Simulation summary

orthorhombic GaCoGe$_2$ (Cmcm) by r²SCAN -> calculated band-gap energy 0.0 eV
monoclinic InMgCuTe$_3$ (Cm) by HSE06 -> calculated band-gap energy 1.4 eV
Hf7Ti(CN2)4N8 (P3m1) by r²SCANh -> calculated band-gap energy 3.2 eV
Ag2MoO4 (Fd-3m) by an optimally tuned hybrid with spin-orbit coupling -> calculated band-gap energy 5.0 eV; vs experiment: optical gap 3.38 eV (the highest of five samples, the lowest being 3.30 eV, at an unstated temperature, by diffuse reflectance, on a powder)
tetragonal BeSrSbH (P4/nmm) by HSE06 -> calculated band-gap energy 1.0 eV
hexagonal TaRaS$_3$ (P6$_3$/mmc) by r²SCAN+rVV10 -> calculated band-gap energy 0.0 eV
triclinic Mo$_2$In$_{18}$NiO$_{36}$ (P1) by r²SCANh -> calculated band-gap energy 1.7 eV
pyrite-type magnesium ditelluride (Pa-3) by HSE06 -> calculated band-gap energy 1.9 eV
rhombohedral HgMgO$_2$ (R-3m) by HSE06 -> calculated band-gap energy 3.2 eV
triclinic HfTi$_7$C$_{16}$O$_{48}$ (P-1) by r²SCANh -> calculated band-gap energy 3.3 eV
HfMoO5 (C2/c) by HSE06 -> calculated band-gap energy 3.7 eV
monoclinic Zn$_3$Se$_2$S (Cc) by HSE06 -> calculated band-gap energy 2.6 eV
SrSCl (Cmce) by DD-r²SCANH with spin-orbit coupling -> calculated band-gap energy 4.1 eV
CsTaWO6 (Imma) by HSE06 -> calculated band-gap energy 4.2 eV; vs experiment: CsTaWO6 (alloy, Fd-3m): band gap 3.5 eV (diffuse reflectance)
tetragonal Cd$_2$GeSe$_4$ (I-4) by HSE06 -> calculated band-gap energy 1.9 eV
monoclinic ScLi$_3$Cl$_6$ (C2) by HSE06 -> calculated band-gap energy 5.5 eV
Y7MgNb8O32 (P1) by r²SCANh -> calculated band-gap energy 1.8 eV
Rb4BiSb(IO3)10 (C2) by HSE06 with spin-orbit coupling -> calculated band-gap energy 3.8 eV
Bi6O8S (R-3) by HSEsol -> calculated band-gap energy 2.9 eV
triclinic AsTeS$_2$ (P1) by r²SCAN -> calculated band-gap energy 1.9 eV
rhombohedral VSc$_{15}$Mg$_8$O$_{32}$ (R-3m) by PBE0 -> calculated band-gap energy 4.0 eV
SrZn2As2 (P-3m1) by DD-RSH-CAM with spin-orbit coupling -> calculated band-gap energy 1.2 eV
BaMg2(PO4)2 (P-3) by r²SCAN -> calculated band-gap energy 5.5 eV
orthorhombic CuBi$_2$CsS$_4$ (Cmc2$_1$) by HSE06 -> calculated band-gap energy 1.3 eV